| Compound | Space group | System | measured | Functional | Remark | Result |
|---|---|---|---|---|---|---|
| triclinic ordered Ga<sub>0.5</sub>Al<sub>0.5</sub>As<sub>0.375</sub>Sb<sub>0.625</sub> | P1 | phosphorus replacing antimony (P<sub>Sb</sub>) (site 5 of 5), 1-in-10 replacement | - | DFT-r2SCAN | doubtful: it includes the strain energy of another functional's geometry | substitution energy E<sub>sub</sub> -0.77 eV |
| rhombohedral ordered AgCl<sub>0.5</sub>Br<sub>0.5</sub> | R-3m | zinc replacing silver (Zn<sub>Ag</sub>), 12.5% zinc-substituted, -1.5% equibiaxial strain in (0001) ∥ cubic {111} | - | DFT-PBE | - | a-axis length 3.993 Å; unit-cell edge length c 20.18 Å; average bond length at the dopant site (6 nearest neighbors) 2.840 Å; volumetric strain based on volume per atom -0.052 % |
| trigonal In<sub>2</sub>AlNP<sub>2</sub> | P3m1 | - | - | RPBE | - | computed E<sub>gap</sub> 0.00 eV |
| ZrTiN2Cl2 | Pmm2 | - | - | PBE+D3(BJ) | - | average volume per atom 18.1 Å³ per atom |
| rhombohedral GaAlNAs | R3m | neutral aluminum monovacancy (V<sub>Al</sub>), 28-atom host supercell, chemical potentials taken from the elemental phases | - | r2SCAN+rVV10 | doubtful: it includes the strain energy of another functional's geometry | formation energy 0.98 eV |
| rhombohedral ordered Sn<sub>0.25</sub>Si<sub>0.25</sub>Ge<sub>0.5</sub> | R3m | (11-20) facet, hydrogen-terminated film, 6.2 Å thick | - | DFT-PBE | - | ionization energy 4.68 eV |
| orthorhombic Ti<sub>3</sub>N<sub>2</sub>O<sub>3</sub> | Cmcm | - | - | DFT-PBEsol | - | computed maximum bandgap in the neighbourhood of the Fermi energy 1.498 eV; computed energy separation between the highest filled and lowest empty states 1.498 eV |
| monoclinic ordered Mg<sub>0.25</sub>Zn<sub>0.75</sub>S<sub>0.25</sub>Se<sub>0.25</sub>Te<sub>0.5</sub> | Pm | - | - | DFT-PBEsol | - | computed E<sub>gap</sub> 0.96 eV |
| skippenite (Bi2Se2Te) | R-3m | sheet, 2 layers | bulk Bi2Se2Te (alloy, R-3m): band gap = 0.25 eV (ARPES at 10-80 K) | PBE0@PBE | - | computed lowest direct bandgap 1.711 eV |
| orthorhombic VO<sub>2</sub> | Pnma | (010) facet, 5.8 Å thick | - | DFT-PBE | - | total magnetic moment per atom 0.33 μ_B/atom |
| orthorhombic SiO<sub>2</sub> | Imma | neutral silicon monovacancy (V<sub>Si</sub>), supercell of 36 atoms, under oxygen-rich conditions | - | DFT-r2SCAN | doubtful: it includes the strain energy of another functional's geometry | formation energy 8.11 eV |
| monoclinic TaW<sub>2</sub>Mo<sub>2</sub> | C2/m | (100) facet, 12.9 Å thick | - | DFT (LDA) | - | workfunction 4.14 eV |
| hcp Fe | P6<sub>3</sub>/mmc | (0001) facet, 5.7 Å thick | - | DFT-PBE | doubtful | DOS near E<sub>F</sub> (about ±0.2 eV) 1.388 states/eV per atom |
| Y2CSe | R-3m | (11-20) surface, 7.4 Å film | - | DFT-PBEsol | - | average distance from each atom to its closest neighbor 2.424 Å; extent of the slab's atomic coordinates along the surface normal 6.165 Å; shortest interatomic distance d<sub>min</sub> 2.263 Å |
| cubic LiCd | Fd-3m | (311) facet, 7.8 Å thick | - | DFT (LDA) | - | surface formation energy 0.95 J/m^2 |
| Li4SrCaNb4O14 | Amm2 | - | - | MACE-MPA-0+D3(BJ) (machine-learned potential) | - | maximum zone-centre phonon frequency ω<sub>max</sub> of the modelled cell 867.8 1/cm |